formula & space group & case & functional & remark & calculated electronic band gap [eV] & measured \\
\hline
orthorhombic MgPtTiO$_4$ (magnesium platinum titanium oxide) & No. 74 & -2% axial strain in the [001] direction & rSCAN & - & 0.23 & - \\
tetragonal KLaZr$_2$O$_6$ (potassium lanthanum zirconium oxide) & No. 123 & - & PBE0 & - & 5.25 & - \\
Nb2Si3C3Sn2 & P3m1 & on the lattice of Ge2Si3C3Sn2 & rev-vdW-DF2 & - & 0.00 & - \\
rhombohedral ordered Sc$_{0.6}$Al$_{0.4}$N & No. 166 & under biaxial strain of -1.5% in the (0001) plane & AM05 & - & 0.36 & - \\
trigonal ordered W$_{0.5}$Mo$_{0.5}$Al$_5$ & No. 149 & at 8 GPa & r²SCAN & - & 0.00 & - \\
orthorhombic CsCaI$_2$Br & No. 47 & under biaxial strain of +2% in the (001) plane & GW (G0W0 from LDA) & - & 5.46 & - \\
tetragonal MgF$_2$ & - & under biaxial strain of -1.2% in the (001) plane & HSE06 & - & 9.43 & unstrained MgF2 (P42/mnm): band gap 12.2 eV \\
orthorhombic MgSiN$_2$ & No. 33 & - & HSE06+D4 & - & 5.50 & band gap 5.6 eV (wurtzite-type superstructure, orthorhombic, powder, X-ray absorption and emission spectroscopy) \\
tetragonal LiNbO$_3$ (lithium niobium oxide) & No. 127 & - & PBEsol & - & 1.68 & LiNbO3 (R3c): band gap 4.0 eV (approximate value) \\
trigonal ordered Sn$_{0.5}$Ge$_{0.5}$Se$_2$ & No. 164 & - & r2SCAN+rVV10 & doubtful: so small a gap may close between the k-points & 0.05 & - \\
BaSrTiSnO6 & F-43m & -4.5% biaxial strain in the (001) plane & HSE06+D3(BJ)-ATM & - & 5.19 & - \\
rhombohedral ordered Hg$_{0.5}$Mg$_{0.5}$Se$_{0.5}$Te$_{0.5}$ & No. 160 & - & PBEsol & - & 0.23 & - \\